DFT results

- thenardite (Na2SO4): r2SCAN, of the electrons alone, at long wavelengths birefringence 0.015, optical index n 1.486 [experiment: size of the birefringence = 0.013 (thenardite), refractive index = 1.464 (298 K)]
- TaIrSi (Pnma): r2SCAN volume per atom 14.7 Å3/atom [experiment: volume = 14.64 Å³/atom (diffraction)]
- BaYCuS3 (Cmcm): r2SCAN smallest direct gap of the r2SCAN band structure underlying the model 1.62 eV
- Ba4PdHg3 (Im-3m): r2SCAN+rVV10 D_calc 7.86 g cm⁻³, energy relative to competing phases 54 meV/atom, cohesive energy of the solid 2.49 eV per atom, density of states at the Fermi energy 0.76 per eV per atom
- NaAuAl (Pnma): r2SCAN net magnetization 0.00 Bohr magnetons per atom
- Ti4GaAlN2 (P-6m2): r2SCAN signed spin polarisation of the current (majority +, minority −) 0.0 %, ωp,min over all directions 3.22 eV, plasma frequency maximized over polarization directions 3.95 eV, bulk resistivity times mean free path, ρ0λ 15.0 10⁻¹⁶ Ω m², ρλ along the best axis 14.7 10⁻¹⁶ Ω m², product of bulk resistivity and mean free path along the least favourable axis 15.7 10⁻¹⁶ Ω m²
- BiIn3O6 (R3): r2SCAN largest principal effective mass of holes 2.96 m0, splitting between the top two valence bands at the VBM 1.44 eV, minimum energy separation to the next conduction band for states near the CBM 1.88 eV, minimum splitting between the top two valence bands near the VBM 1.18 eV
- PbLa2Se4 (I-42d): r2SCAN+rVV10 net magnetization 0.00 Bohr magnetons per atom
- Ba4Ti3SnO12 (P6_3mc): HSE06 calculated energy band gap 3.92 eV
- SrLaTc4Si4 (Cmmm): a learned potential, quasi-harmonic to first order, on a structure that the potential relaxed and DFT didn't MLIP-predicted c-axis CTE at 300 K -0.1 10⁻⁶/K
- PdPtSe2 (Pmmm): HSE06 calculated direct band gap 0.80 eV
- C2H4O2N2 (P-1): r2SCAN+D4 principal EFG component Vzz at N -5.26 10²¹ V/m², field-gradient asymmetry (Vxx − Vyy)/Vzz at the N nucleus 0.36, highest ¹⁴N NQR frequency 2.183 MHz
- YSeI (Pmmn): r2SCAN+rVV10, averaged at 300 K avg. mh* 0.90 m0
- CsLuS2 (P-3m1): HSE06 calculated energy band gap 3.19 eV
- ZrNbGe (I4/mmm): r2SCAN heat of formation -0.78 eV per atom
- CsNbO2F2 (Amm2): r2SCAN+rVV10 D_calc 4.83 g cm⁻³, energy relative to competing phases -4 meV/atom, cohesive energy of the solid 5.66 eV per atom
- BCN (Amm2): r2SCAN heat of formation -0.81 eV per atom
- C15 TaV2 (Fd-3m): PBEsol electrical resistivity due to phonon scattering at 300 K along the least resistive direction 80.21 uOhm cm, maximum-to-minimum directional resistivity ratio 1.00, phonon contribution to the electrical resistivity at 77 K (Ziman formula) 9.73 uOhm cm, temperature coefficient of the phonon-limited resistivity at 300 K 0.38 % per K, electron momentum relaxation time at 300 K (Drude model) 5.0 fs, ħω_p (PBEsol) 3.49 eV
- TeO2 (Pmc2_1): HSE06 calculated direct band gap 4.32 eV [experiment: TeO2 (alpha-TeO2 (paratellurite), P41212): smallest direct gap = 3.79 eV (powder, diffuse reflectance spectroscopy)]
- NbSiAs (P4/nmm): rev-vdW-DF2 heat of formation -0.61 eV per atom
- BiAlCl6 (P-31c): r2SCAN+rVV10 calculated energy band gap 3.96 eV
- CdGeP2S6 (Pc): r2SCAN+rVV10 heat of formation -0.36 eV per atom
- PdZr2Se2S2 (Pm): r2SCAN largest principal effective mass of holes 3.45 m0, DOS effective mass md* for holes 1.19 m0, splitting between the top two valence bands at the VBM 0.05 eV, minimum splitting between the top two valence bands near the VBM 0.04 eV
- PtZrSe4 (P-3m1): r2SCAN optical dielectric constant 13.82